Sn₆C₅Ge in P3m1 by r2SCAN+rVV10 → cell volume per atom 17.7 Å3/atom
SrCaHf₂O₆ in I4̄2m, -1.2% isotropic strain within the (001) plane by r2SCAN meta-GGA → cell volume per atom 13.0 Å3/atom
ordered Ga₀.₅Al₀.₅P in Pm, ordered, space group Pm, 56% unlike pairs by PET-MAD-S 1.6 (machine-learned potential) → cell volume per atom 20.4 Å3/atom
Cd₂AsPTe₆ in Cm, uniaxial strain ∥ [010]: +0.75% by rev-vdW-DF2 → cell volume per atom 32.9 Å3/atom
Sc3NiC4 in Immm by DFT (PBEsol) → cell volume per atom 10.8 Å3/atom
rutile GeO2 in P42/mnm, at 6 GPa by PBEsol+D3(BJ) → cell volume per atom 9.2 Å3/atom; vs experimental value: GeO2 (P42/mnm) at ambient pressure: volume 9.20 Å³/atom (diffraction)
CoGeH₃ in Cmcm by DFT-LDA → cell volume per atom 8.0 Å3/atom
MnSbSe₂I in C2/m, NSP calculation by DFT-LDA → cell volume per atom 22.0 Å3/atom; vs experimental value: MnSbSe2I (C2/m): volume 27.15 Å³/atom (153 K, diffraction)
body-centered cubic Mo by r2SCAN meta-GGA → cell volume per atom 15.7 Å3/atom; vs experimental value: volume 15.57 Å³/atom (diffraction)
CaHfAs₂ in R3̄m, +1% isotropic strain within the (0001) plane by DFT (PBEsol) → cell volume per atom 22.3 Å3/atom
Si in I4/mmm by SCC-DFTB (tight binding) (remark: doubtful: it relaxed to a cell whose proportions differ from the given one's by over 8%) → cell volume per atom 16.8 Å3/atom; vs experimental value: Si (Fd-3m): volume 20.02 Å³/atom (300 K, diffraction)
Mg₂ZrGeO₆ in R3 by DFT (PBEsol) → cell volume per atom 10.6 Å3/atom
Y2MnFeO6 in Fm-3m by PET-OMat-S (machine-learned potential) → cell volume per atom 11.0 Å3/atom
Heusler LiAg₂Sn by SevenNet-l3i5 (machine-learned potential) → cell volume per atom 18.8 Å3/atom; vs experimental value: volume 17.90 Å³/atom (293 K, diffraction)
willemite-II Si3N4 in I-43d by DFT (PBE) → cell volume per atom 9.8 Å3/atom; vs experimental value: Si3N4 (P63/m): volume 10.39 Å³/atom (200 K, diffraction)
ordered GeS₀.₇₅Se₀.₂₅ in Cmmm by DFT (PBEsol) → cell volume per atom 19.6 Å3/atom